Computed values

| Formula | Space group | System | measured | Theory | Remark | Result |
|---|---|---|---|---|---|---|
| K2MoCl3Br3 | R3m | -0.75% uniaxial strain along [0001] | - | DFT (PBE) | - | density of states within about 0.2 eV of the Fermi level 0.618 states/eV per atom; spin polarisation near the Fermi level 100 %; largest spin moment on one atom 1.630 μB; energy relative to the unstrained cell 0.176 meV/atom; uniaxial stress, positive in tension -0.136 GPa |
| 4H-ZnS | P63mc | - | ZnS (F-43m): highest zone-centre phonon = 276.9 cm⁻¹ (inelastic neutron scattering at room temperature) | DFT (LDA) | without LO-TO splitting | top optical phonon 352 cm-1 |
| baddeleyite-type titanium dioxide | P2₁/c, monoclinic | -1% biaxial strain in the (010) plane | unstrained TiO2 (phase not stated): band gap = 3.2 eV (bulk) | revPBE | - | calculated band gap 2.17 eV |
| HgPbSe2 | P3m1 | - | - | WC | - | volume 33.4 Å³/atom |
| Li2MnV3O8 | R3m | -1.5% uniaxial strain along [0001] | - | DFT (PBE) | - | largest spin moment on one atom 4.114 μB; energy relative to the unstrained cell 1.293 meV/atom; uniaxial stress, positive in tension -2.390 GPa |
| K₆CdCl₈ (potassium cadmium chloride) | Fm3̄m, cubic | - | - | HSE06@PBE | - | calculated smallest direct gap 5.383 eV |
| SiBr4 | P21/c | +1% biaxial strain in the (100) plane | - | r²SCAN+D3(BJ) | - | hole mass (harmonic mean over directions) 2.264 m_e; energy relative to the unstrained cell 0.202 meV/atom; mean in-plane stress, positive in tension 0.143 GPa |
| hcp aluminum | P6₃/mmc, hexagonal | -0.8% biaxial strain in the (0001) plane | unstrained Al (Fm-3m): volume = 16.41 Å³/atom (diffraction) | DFT (PBE) | - | volume 16.4 Å³/atom |